Simulation summary

DFT (PBE) run on TiSiCO6 (P2) finished: average volume per atom = 13.6 Å3/atom
optB88-vdW run on Al finished: average volume per atom = 16.7 Å3/atom; vs observed: volume = 16.41 Å³/atom (diffraction)
DFT (PBEsol) run on rhombohedral Pb8Se3STe4 (R-3m, rhombohedral) finished: average volume per atom = 30.4 Å3/atom
DFT (PBEsol) run on tetragonal Sr2ZrRuO6 (I4/m, tetragonal) finished: average volume per atom = 12.8 Å3/atom
DFT (PBEsol) run on orthorhombic Ta2NbCN2 (Amm2, orthorhombic) finished: average volume per atom = 11.4 Å3/atom
MACE-MPA-0+D3(BJ) (machine-learned potential) run on monoclinic BaPSe3 (P21/c, monoclinic) finished: average volume per atom = 28.7 Å3/atom; vs observed: volume = 28.68 Å³/atom (diffraction)
SevenNet-l3i5 (machine-learned potential) run on Cr2AlAs (P21) finished: average volume per atom = 13.7 Å3/atom
DFT (LDA) run on monoclinic NbMoS4 (C2/m, monoclinic) finished: average volume per atom = 17.5 Å3/atom
GFN1-xTB (tight binding) run on tetragonal Ag2ClI (P4mm, tetragonal) finished: average volume per atom = 25.9 Å3/atom
DFT (r2SCAN) run on monoclinic TaNbAsP (Pc, monoclinic) finished: average volume per atom = 16.7 Å3/atom
PET-MAD-S 1.6 (machine-learned potential) run on orthorhombic SnSi2Ge3 (Imm2, orthorhombic) finished: average volume per atom = 23.6 Å3/atom
revPBE+D3(BJ) run on zinc-blende CdS finished: average volume per atom = 25.0 Å3/atom; vs observed: volume = 24.81 Å³/atom (diffraction)